Simulation summary

1. tetragonal lanthanum vanadate: r²SCAN-L volume 15 Å³/atom [measured: LaVO4 (P21/c): volume = 13.91 Å³/atom (diffraction)]
2. BeGaAlTe$_4$ (I$\bar{4}$, #82), biaxially strained by +0.8% in the (001) plane: HSE06 (remark: without LO-TO splitting) highest zone-center phonon 452 cm-1
3. La$_2$ZnPtO$_6$ (R$\bar{3}$, #148): PBEsol lowest optical phonon at the zone centre (negative if imaginary) 40.85 cm⁻¹
4. nitrous oxide (N$_2$O) (Pnma, #62), under 2 GPa pressure: HSE06+D3 longest distance from O to its first shell of neighbours 1.186 Å, change in volume -15.98 %
5. Sc$_4$PdAu$_3$Ag$_4$ (Imm2, #44): PBEsol density of states within about 0.4 eV of the Fermi level 0.415 states/eV per atom, shear modulus (Hill average) 49.40 GPa, Young's modulus (Hill average) 130.5 GPa, highest zone-centre vibration of the computed cell 246.8 cm⁻¹, energy of mixing from ScAuAg and ScPdAg in the I4mm structure -2.961 meV/atom, Poisson's ratio (Hill average) 0.321
6. W$_2$MoRu (Fm$\bar{3}$m, #225): mBEEF density of states within about 0.2 eV of the Fermi level 1.012 states/eV per atom, mean Fermi velocity 4.227 10⁵ m/s
7. Cs2Na3AgF6 (C2): TASK electron effective mass 0.80 m_e
8. Y2PdAg (Fm-3m): PBEsol+DMFT largest lasting moment of a d shell in the paramagnet 0.020 μB, largest instantaneous moment of a d shell 0.742 μB, mass enhancement of the quasiparticles 1.004
9. CdHg$_2$Zn$_2$Se$_5$ (I$\bar{4}$m2, #119), biaxially strained by +1% in the (001) plane: PBEsol (remark: without LO-TO splitting) highest zone-center phonon 207 cm-1
10. InAl3Sb4 (Pmm2), +0.8% uniaxial strain along [100]: r2SCAN lattice constant a 4.468 Å, lattice constant b 8.868 Å, lattice constant c 6.237 Å, density 4.589 g/cm³, mean distance to the nearest neighbour 2.692 Å, shortest distance from Al to its first shell of neighbours 2.667 Å
11. LaPt$_2$Ge$_2$ (I4/mmm, #139): GAM (remark: without LO-TO splitting) highest zone-center phonon 216 cm-1
12. In$_4$Sb$_3$Bi (P$\bar{4}$3m, #215), biaxially strained by +4.5% in the (001) plane: r2SCAN lowest optical phonon at the zone centre (negative if imaginary) 33.97 cm⁻¹
13. boron nitride (BN) (Fmm2, #42), +6.75% [001]/[100] shear strain: r²SCAN+rVV10 mean distance to the nearest neighbour 1.419 Å, shortest distance from N to its first shell of neighbours 1.419 Å, longest distance from N to its first shell of neighbours 1.470 Å
14. Nb$_5$Fe (P4/mmm, #123): HSE06 magnetic moment 0.1 μB/atom
15. ZnSiSb$_2$ (I$\bar{4}$2d, #122): PBEsol (remark: doubtful) static dielectric constant 18
16. CrAu$_3$ (Pm$\bar{3}$m, #221): r²SCAN-L volume 18 Å³/atom
17. Sr$_2$Mg$_2$Zn$_2$Si$_3$Ge (C2, #5): HSE03 calculated band gap 0.0 eV
18. Ca$_2$CoNiN$_2$ (Pmmm, #47): r2SCAN density of states within about 0.4 eV of the Fermi level 0.544 states/eV per atom
19. yttrium dicarbide (YC$_2$) (Cmmm, #65): HSE06 (remark: doubtful: the cells may differ in a second way, such as a distortion that only some of them made, so their differences needn't come from the stated change) density of states within about 0.4 eV of the Fermi level 0.236 states/eV per atom, highest zone-centre vibration of the computed cell 1022 cm⁻¹
20. CdV$_4$GaC$_2$ (P$\bar{6}$m2, #187): r2SCAN resistivity from phonons at 300 K (in the basal plane) 32.65 μΩ cm, resistivity from phonons at 300 K (along c) 137.6 μΩ cm, electron-phonon coupling constant λ 0.335, electrons' mean free path at 300 K 5.736 nm
21. silicon disulfide (SiS$_2$) (Pna2$_1$, #33), ε$_{biax}$ = +1.5% in the (001) plane, all other strains zero: HISS calculated band gap 4.7 eV
22. Cu₂HgSnTe₄ (I4̄2m, tetragonal), +0.75% biaxial strain in the (001) plane: r2SCAN lattice constant a 6.305 Å, lattice constant c 12.26 Å, density 6.522 g/cm³, mean distance to the nearest neighbour 2.650 Å, shortest distance from Sn to its first shell of neighbours 2.813 Å, longest distance from Sn to its first shell of neighbours 2.813 Å [measured: unstrained Cu2HgSnTe4 (tetragonal, I-42m): a = 6.194 Å, density = 6.66 g/cm³ (directly measured density)]
23. TiAs$_2$S$_6$ (R3, #146), biaxially strained by +0.75% in the (0001) plane: r²SCANh+SOC calculated band gap 2.1 eV
24. ordered K₀.₂₅Rb₀.₇₅AgSe (I4mm), +3.6% shear strain between [001] and [110]: HSE06 calculated band gap 1.4 eV
25. In2SnPb (I-4m2), +1% uniaxial strain along [010]: SOGGA volume 27 Å³/atom
26. NaBiF4 (I41/amd), on the lattice of AgBiF4: PBEsol lowest optical phonon at the zone centre (negative if imaginary) -44.53 cm⁻¹, mean electronic relative permittivity 2.803, long-wavelength refractive index (mean over directions) 1.674, birefringence (extraordinary less ordinary index) 0.080
27. Ag$_2$SeI$_4$ (I4/m, #87), in the Ag$_2$TeI$_4$ lattice: r2SCAN static dielectric constant 13
28. Lu$_4$CNO$_2$ (I4/mmm, #139): r²SCAN+rVV10 (remark: doubtful: it includes the strain energy of another functional's geometry) formation energy -2.4 eV/atom
29. Pb$_3$SnSe$_4$ (R$\bar{3}$m, #166): HSE06 calculated band gap 0.5 eV
30. Fe$_2$CoGe (P4/mmm, #123): HSE06 elastic constant C13 99.91 GPa, elastic constant C33 218.2 GPa, elastic constant C44 86.60 GPa, largest spin moment on one atom 3.215 μB, Poisson's ratio (Hill average) 0.269
31. FeIn (P6/mmm, #191): HISS volume 20 Å³/atom
32. scandium tantalate (ScTaO$_4$) (Cmc2$_1$, #36): HSE06 formation energy -3.2 eV/atom